Computed values

Task: estimate the HISS result for B20 MnSi (P213) (on the r2SCAN structure).
Answer: computed energy gap 0.00 eV
Experiment gives it a band gap of 0 eV (a metal, no gap).

Q: What does B3LYP give for β-uranium(VI) oxide (P2$_{1}$)?
A: The computed energy gap is 3.54 eV.
As measured, UO3 (P21) has a band gap of 2.17 eV (experimental value quoted from Idriss).